First-principles data

At the rev-vdW-DF2 level, MgGeO2 (C2/m) (remark: doubtful: the k-points may have missed a band edge, or a crossing of bands) shows a mean electron mass of 0.59 electron masses. According to PET-OMat-S (machine-learned potential), Ni2Pd2GeSi3 (Pm) has a lowest optical phonon at the zone centre (negative if imaginary) of 109.1 cm⁻¹. According to DFT-HSE06, rock-salt lithium chloride (ε_biax = +2% in the (111) plane) has a computed smallest direct gap of 7.535 eV. As measured, unstrained LiCl (Fm-3m) has a band gap of 9.4 eV. According to PBE+U, CsCoPO4 (P21) has a largest spin moment on one atom of 2.710 μB. At the DFT-PBEsol level, Na6SnWO8 (P2) (ε_biax = -1.2% in the (001) plane) shows a longest distance from O to its first shell of neighbours of 2.367 Å and a strain normal to the (001) plane of 0.426 %. At the DFT-PBEsol level, La2FeAlO6 (Fm-3m) (remark: doubtful) shows a volume of 11.2 Å³ per atom. According to DFT-PBEsol, V2CSi (R-3m) ((0001) plane strained biaxially by +2.25%, remaining dimensions unchanged) has a mean Fermi velocity of 2.917 10⁵ m/s, an energy relative to the unstrained cell of 13.47 meV/atom and a mean in-plane stress, positive in tension of 8.478 GPa. At the DFT-PBEsol level, RuO2 (P42/mnm) (+2.4% biaxial strain in the (001) plane) shows a strain normal to the (001) plane of -1.902 %. According to bond-order (force field), zinc-blende cadmium selenide (F-43m) (uniaxially strained by -3% along [001]) has an energy relative to the unstrained cell of 3.063 meV/atom and a uniaxial stress, positive in tension of -1.189 GPa. According to DFT-PBE, InGaN2 (R3m) has a lattice constant a of 3.394 Å, a lattice constant c of 16.73 Å, a density of 6.342 g/cm³ and a mean distance to the nearest neighbour of 2.017 Å. At the AM05 level, Ni (Fm-3m) (+2.4% biaxial strain in the (111) plane) (remark: doubtful) shows a mean in-plane stress, positive in tension of 10.46 GPa. At the DFT (LDA) level, MnCoC2O6 (R-3) (remark: not the ground state) shows a volume of 9.0 Å³ per atom. At the DFT-PBEsol level, Fe2Pt3Pd3 (P4mm) shows a volume of 14.2 Å³ per atom. At the DFT (LDA) level, AlCu (P-6m2) shows a volume of 12.7 Å³ per atom. In the lab, AlCu (C2/m) shows a volume of 14.03 Å³/atom (diffraction). At the MACE-MPA-0+D3(BJ) (machine-learned potential) level, B20 RuGe (P213) (ε_biax = +1.5% in the (001) plane) shows an energy relative to the unstrained cell of 5.320 meV/atom and a mean in-plane stress, positive in tension of 3.913 GPa. At the DFT (LDA) level, AlGa2P3 (Cc) shows a density of 3.633 g/cm³, a mean distance to the nearest neighbour of 2.339 Å, a lattice constant a of 6.622 Å, a lattice constant b of 11.47 Å, a lattice constant c of 6.622 Å and a β of the conventional cell of 109.5 °. At the EAM (force field) level, CoCu2Al2 (R3m) shows a lowest optical phonon at the zone centre (negative if imaginary) of 59.80 cm⁻¹. At the DFT (LDA) level, Li4RuCo3O8 (R-3m) (remark: doubtful: it includes the strain energy of another functional's geometry) shows an energy of formation of -1.76 eV per atom. At the HSE06@PBE level, GeSiO4 (C2) (ε_biax = -1.6% in the (001) plane) shows a computed band gap of 6.46 eV. According to PET-MAD-S 1.6 (machine-learned potential), strontium stannate (Imma) (external pressure of 2.5 GPa) has a volume of 13.1 Å³ per atom. When SrSnO3 (Pnma) at ambient pressure is measured, the volume is 13.13 Å³/atom (diffraction). According to WC, lanthanum lutetium oxide (P3m1) (ε_biax = -1% in the (0001) plane) has a volume of 14.2 Å³ per atom. At the PET-OMAD-S (machine-learned potential) level, Cd2ZnSeTe2 (P3m1) (-1.6% biaxial strain in the (10-10) plane) shows a volume of 29.6 Å³ per atom. According to DFT-PBE, AgCu4As3S4 (Pm) (at 4 GPa) has a volume of 18.5 Å³ per atom. At the DFT-PBEsol level, Cs2ClBr (C2/m) (ε_biax = +1.6% in the (001) plane) shows an energy relative to the unstrained cell of 1.171 meV/atom and a mean in-plane stress, positive in tension of 0.339 GPa. According to DFT-PBE, chalcopyrite zinc tin arsenide (external pressure of 1.5 GPa) has a change in volume of -2.606 %. According to HSE06@PBE, Si2GeO6 (C222) ((001) plane strained biaxially by -2.4%, remaining dimensions unchanged) has a computed band gap of 6.61 eV. At the DFT (LDA) level, Ti4NiCu3Al4 (Pm) shows a net moment of 0.15 μB per atom. According to BLYP, AgGaOS (P3m1) (at 7.5 GPa) (remark: doubtful) has a mean Fermi velocity of 2.893 10⁵ m/s. According to PBE+D3(BJ), trigonal Se (P3221) (+0.8% biaxial strain in the (0001) plane) has a volume of 24.7 Å³ per atom. In experiments on unstrained Se (P3121), the volume is 27.26 Å³/atom (diffraction). According to DFT (LDA), Ga2Se2Te (R3m) has a density of states within about 0.2 eV of the Fermi level of 0.308 states/eV per atom. At the rev-vdW-DF2 level, Tl2NCl (Pmn21) shows a density of 7.920 g/cm³, a mean distance to the nearest neighbour of 2.558 Å, a lattice constant a of 3.569 Å, a lattice constant b of 8.814 Å, a lattice constant c of 6.108 Å and a mean distance from the Tl site to its first shell of neighbours of 2.751 Å. At the r2SCAN+D3(BJ) level, hexagonal lanthanum oxide (uniaxially strained by +1% along [0001]) shows a computed band gap of 4.27 eV. As measured, unstrained La2O3 (P-3m1) has a band gap of 5.4 eV.